DFT results

At the MACE-MPA-0 (machine-learned potential) level, orthorhombic MnRhBi3 intermetallic (No. 65) shows an atomic volume of 26 Å^3/atom.
According to HSE06, monoclinic CoRu5Sn6 intermetallic (No. 12) (+2.4% biaxial strain in the (001) plane) (remark: doubtful) has an atomic volume of 20 Å^3/atom.
At the r2SCAN-L level, trigonal BrI3Pb2 (No. 164) (on the lattice of Ba2I3Br) shows an effective mass of electrons of 0.62 m₀.
At the WC level, tetragonal Ti3Mo4 intermetallic (No. 139) (+1.6% biaxial strain in the (001) plane) shows a theoretical band-gap energy of 0.0 eV.
At the RPA@r2SCAN level, NbRh (P2/m) shows a heat of formation of -0.4 eV atom⁻¹.
At the MACE-MPA-0 (machine-learned potential) level, orthorhombic NbPt2 intermetallic (No. 71) shows an atomic volume of 16 Å^3/atom. Experimentally, it has a volume of 15.60 Å³/atom (diffraction).
At the MACE-MPA-0 (machine-learned potential) level, cubic strontium niobium selenide (SrNbSe3) (No. 221) (remark: without LO-TO splitting) shows a highest Γ-point phonon frequency of 215 cm^-1.
At the PBEsol level, orthorhombic SrCoAl2 intermetallic (No. 63) shows a Debye temperature ΘD from the average sound velocity of 369.4 K.
According to OFR2, Co2Ga3 (P-3m1) has a mean density of states in a window of roughly ±0.2 eV centred on EF of 0.819 states/eV per atom.
At the PET-OMat-S (machine-learned potential) level, BaMg2Pd (Cmcm) shows a B0 of 33 GPa.
According to SG4, hexagonal zirconium niobium gallium carbide (ZrNbGaC) (No. 187) (P-6m2 order with 33% unlike pairs) has a mean density of states in a window of roughly ±0.4 eV centred on EF of 0.361 states/eV per atom.
At the BEEF-vdW level, L12 ScIr3 (Pm-3m) (at 2 GPa) shows a theoretical band-gap energy of 0.0 eV.